Simulation summary

crystal	symmetry	case	theory	remark	result	measured
rutile GeO2	P42/mnm	at 5 GPa	DFT (PBE)	-	volume 9.5 Å3/atom	GeO2 (P42/mnm) at ambient pressure: volume 9.26 Å³/atom (diffraction)
In2SbBr	P-6m2	-	rev-vdW-DF2	-	volume 40.6 Å3/atom	-
Zr3TaAl2C2	No. 156	+1.5% uniaxial strain along [0001]	r2SCAN meta-GGA	-	theoretical energy gap 0.00 eV	-
TaPtS4	No. 10	at 1 GPa	PBE+D3(BJ)	-	electronic density of states near the Fermi level (within about 0.2 eV) 0.562 states/eV per atom	-
RuNbO4	No. 14	-	MACE-MPA-0 (machine-learned potential)	without LO-TO splitting	maximum zone-center phonon frequency (no LO-TO splitting) 691 1/cm	-
VAl	No. 187	+3% biaxial strain in the (0001) plane	DFT (PBEsol)	without LO-TO splitting	maximum zone-center phonon frequency (no LO-TO splitting) 368 1/cm	-
Sn3GeSe4	Pm	+1% biaxial strain in the (001) plane	r2SCAN+rVV10	-	length of lattice vector a 4.621 Å; cell length b 4.084 Å; c-axis length 11.32 Å; density 5.787 g/cm³; avg. NN distance r_NN 2.685 Å; d_min(Sn–first shell) 2.732 Å	-
BaMnPAs	I4/mmm	-	DFT (PBE)	-	maximum atom-resolved spin moment 3.539 Bohr magnetons	-